## beta-cristobalite SiO2 in I-42d, no. 122
HSE06@PBE results
calculated lowest direct bandgap: 7.539 eV
measured: SiO2 (P42/mnm): optical gap = 8.75 eV (single crystal, 290 K, optical absorption threshold)

## Cu2InGaO4 in P-3m1, +1.6% biaxial strain in the (10-10) plane
HSE03 results
calculated lowest direct bandgap: 2.362 eV

## MgZnO2 in R-3m
PBEsol results
calculated lowest direct bandgap: 2.880 eV
measured: MgZnO2 (alloy, P63mc): band gap = 4.5 eV (film)

## Hf1 O4 Si1 in P-6m2, no. 187
HSE06@PBE results
calculated lowest direct bandgap: 6.357 eV

## ordered PbS0.5Se0.5 in R-3m, no. 166, +2% (11-20) biaxial strain
HSE06 results
calculated lowest direct bandgap: 0.989 eV
measured: unstrained PbS0.5Se0.5 (alloy, Fm-3m): band gap = 0.33 eV (300 K)

## chalcopyrite ZnGeAs2
HSE06 results
calculated lowest direct bandgap: 0.839 eV
measured: band gap = 1.16 eV (thermal gap, extrapolated to 0 K, conductivity)

## Ba1 Cs2 I6 Sn1 in P4/m, no. 83, biaxially strained by +1% in the (001) plane, cell otherwise fixed
HSE06@PBE results
calculated lowest direct bandgap: 2.224 eV

## Al1 As3 Ga2 in Imm2, no. 44, +2% (001) biaxial strain
GW (G0W0 from PBE) results
calculated lowest direct bandgap: 1.470 eV

## rocksalt ScN, shear strain of +1.5% between the [001] and [110] directions
HSE06 results
calculated lowest direct bandgap: 1.973 eV
measured: unstrained ScN (rock-salt, Fm-3m): smallest direct gap = 2.1 eV

## ordered WS0.5Se1.5 in P-6m2, no. 187
GFN1-xTB (tight binding) results
calculated lowest direct bandgap: 1.127 eV

## tetragonal perovskite KNbO3, ε_[110] = -0.75%, uniaxial
r2SCAN+D3(BJ)-ATM results
calculated lowest direct bandgap: 2.892 eV

## Al3 As2 Sb1 in P3m1, no. 156, biaxially strained by +1% in the (0001) plane, cell otherwise fixed
r2SCAN+D3(BJ) results
calculated lowest direct bandgap: 0.767 eV

## natrite (Na2CO3)
HSE06@PBE results
calculated lowest direct bandgap: 5.955 eV

## Be1 Mg1 O2 in P3m1, no. 156
HSE06 results
calculated lowest direct bandgap: 5.543 eV

## KLaZrO4 in P4/nmm
HSE06 results
calculated lowest direct bandgap: 5.188 eV

## ordered BeTe0.25Se0.75 in P-43m, no. 215
rSCAN results
calculated lowest direct bandgap: 2.421 eV

## C1 Cd1 Se1 Zr1 in P3m1, no. 156
HSE06 results
calculated lowest direct bandgap: 1.752 eV

## ordered AlSb0.5As0.5 in P-4m2, no. 115
HSE06@PBE results
calculated lowest direct bandgap: 1.309 eV

## ordered Sc0.5Ga0.5N in P4/mmm, no. 123, ε_[100] = -2.4%, uniaxial
HSE06 results
calculated lowest direct bandgap: 1.408 eV

## ordered WSe0.5Te1.5 in P3m1, no. 156, +1.2% (0001) biaxial strain
HSEsol results
calculated lowest direct bandgap: 1.050 eV

## Mg2SnSiN4 in C2, +1.2% biaxial strain in the (001) plane
PBE0@PBE results
calculated lowest direct bandgap: 4.071 eV

## F4 H4 N1 Sc1 in I4/mcm, no. 140
HSE06 results
calculated lowest direct bandgap: 8.223 eV

## Ge1 Mg2 O6 Ti1 in R3, no. 146
PBE results
calculated lowest direct bandgap: 3.213 eV

## Cl1 Na1, ε_[001] = -1%, uniaxial
GW (G0W0 from PBEsol) results
calculated lowest direct bandgap: 8.018 eV
measured: unstrained Cl1 Na1 (Fm-3m): band gap = 8.97 eV